Calculated properties

## MgTi4O8 (R-3m), +1.5% biaxial strain in the (0001) plane
PBEsol results
calculated band-gap energy: 0.00 eV

## α-Si3N4
BLYP results
average electron effective mass: 0.73 m_0
experiment: Si3N4 (amorphous): electron mass = 0.5 m_e (film, approximate value)

## NiPtIr2Si4 (Pm)
PBE results
formation energy per atom: -0.67 eV/atom

## BiSb3S3Te3, 2D form, in-plane strain: +6%, biaxial
HSE06 results
remark: doubtful
electron affinity χ: 4.73 eV

## PtPdSe4 (P21/c), +1% biaxial strain in the (001) plane
rev-vdW-DF2 results
cell volume per atom: 22.6 Å³ per atom

## AlMg (Pm-3m)
MACE-MPA-0 (machine-learned potential) results
cell volume per atom: 19.5 Å³ per atom

## Ga5NP4 (R3m)
MACE-MPA-0 (machine-learned potential) results
remark: without LO-TO splitting
maximum zone-center phonon frequency (no LO-TO splitting): 528 cm⁻¹

## MoSnLi2O6 (R-3), under biaxial strain of -3% in the (0001) plane
PBE results
calculated band-gap energy: 2.50 eV

## SnGeSe2, sheet, +3.6% biaxial strain in its plane
GLLB-SC results
average electron effective mass: 0.29 m_0

## ZnBa2TeO6 (Fm-3m), under biaxial strain of +1% in the (001) plane
PET-OMAD-S (machine-learned potential) results
strain energy: 1.420 meV/atom
mean in-plane stress σ_∥ (positive = tensile): 1.590 GPa

## calcite-type VBO3 (R-3c)
MACE-MPA-0 (machine-learned potential) results
cell volume per atom: 9.4 Å³ per atom
experiment: volume = 8.64 Å³/atom (diffraction)

## face-centered cubic Ir
LAK results
cell volume per atom: 14.6 Å³ per atom
experiment: volume = 14.15 Å³/atom (diffraction)

## zinc-blende SiGe
PBE results
B_0: 74 GPa

## zinc-blende ZnSe
TASK results
calculated band-gap energy: 2.70 eV
experiment: band gap = 2.82 eV (zincblende, 0 K)

## VNb4Si (P4/mcc)
MACE-MPA-0 (machine-learned potential) results
formation energy per atom: -0.17 eV/atom

## NaSn2As2 (R-3m), +1% biaxial strain in the (0001) plane, other dimensions held
PBEsol results
N(E) within ~0.2 eV of E_F: 0.336 states/eV per atom
strain energy: 1.804 meV/atom
mean in-plane stress σ_∥ (positive = tensile): 1.128 GPa

## Ru2MnSi (Fm-3m), at the lattice parameters of MnCo2Si
PBEsol results
lowest optical-branch frequency at the BZ center (negative for an imaginary mode): 288.7 cm⁻¹

## InGa3AlSb5 (Imm2)
PBE results
cell volume per atom: 31.3 Å³ per atom

## MgZnO2 (R-3m)
r2SCAN results
remark: doubtful: it includes the strain energy of another functional's geometry
ΔE relative to Pmc21: -0.28 meV/atom

## ScInGa2O6 (R3), +1.5% biaxial strain in the (0001) plane, other dimensions held
r2SCAN results
remark: doubtful
hole eff. mass (directional harmonic avg.): 2.744 m_0

## NbFeAs2Cl2 (P-6m2), ferromagnetic (10-10) planes stacked antiferromagnetically
r2SCAN results
magnetization M: 0.00 Bohr magnetons per atom

## LuScTa2O8 (Cm)
PBE results
hole eff. mass (directional harmonic avg.): 8.711 m_0

## Rb3NiPb4 (Pmmn)
PBE results
maximum site-projected spin moment: 0.000 Bohr magnetons

## PdPtSi2 (P2_1/m)
SevenNet-l3i5 (machine-learned potential) results
B_0: 147 GPa

## α-quartz GeO2 (P3221), +1% biaxial strain in the (0001) plane
PBEsol results
average electron effective mass: 0.41 m_0

## AlGa2InO6 (R3), R3 ordering, 54% unlike pairs
MACE-MPA-0+D3(BJ) (machine-learned potential) results
cell volume per atom: 10.2 Å³ per atom

## TiS2, 2D form
LDA results
in-plane ⟨Y_2D⟩: 83.07 N/m

## Mo2TiHfSi4 (Pm)
PBE results
remark: doubtful: it includes the strain energy of another functional's geometry
formation energy per atom: -0.51 eV/atom

## PbSn2Si5 (Cmm2)
PET-OMAD-S (machine-learned potential) results
B_0: 61 GPa

## MgZn2O3 (P3m1), P3m1 order with 33% unlike pairs
PBE+D3(BJ) results
remark: doubtful: it includes the strain energy of another functional's geometry
formation energy per atom: -1.88 eV/atom

## AlScBi2O6 (P4/mmm)
r2SCAN results
cell volume per atom: 11.9 Å³ per atom

## Na5Cl3Br2 (Immm)
PET-OMat-S (machine-learned potential) results
formation energy per atom: -1.84 eV/atom